Simulation summary

WC predicts that nickel-site tin in pyrite-type nickel disulfide (Pa-3, no. 205) (25% Sn substitution) has an electronic density of states near the Fermi level (within about 0.4 eV) of 0.682 states/eV per atom.
r2SCAN gives a neutral Al vacancy (site 3 of 4) in Ag2CuAl9 (P4/mmm) (24-atom cell, from the pure elements) a defect formation energy of 0.42 eV.
Experiment gives AgReO4 (I41/a) a volume of 14.18 Å³/atom (297 K, diffraction). SevenNet-0+D3(BJ) (machine-learned potential) predicts that AgReO4 (I41/a) has a cell volume per atom of 14.4 Å³/atom.
optB88-vdW predicts that ZrTi3N4 (C2/m) has an electronic density of states near the Fermi level (within about 0.4 eV) of 0.414 states/eV per atom.
PBE gives ZrAsPS6 (Pm) (remark: doubtful) a harmonic average of the effective mass of holes over crystal directions of 0.974 m_0.
PBE predicts that MgZnCdO3 (Cm, no. 8) has a heat of formation of -1.64 eV per atom.
PBE predicts that the AlCu(11-20) surface (R-3m, no. 166) (7.0 Å thick film) has a vacuum work function of 4.43 eV.
r2SCAN predicts that the Cu3Au-type TiPt3(1 1 1) surface (6.8 Å thick film) has a mean nearest-neighbor separation of 2.702 angstrom, a film thickness t from the outermost nuclear positions of 4.471 angstrom and a shortest interatomic distance of 2.694 angstrom.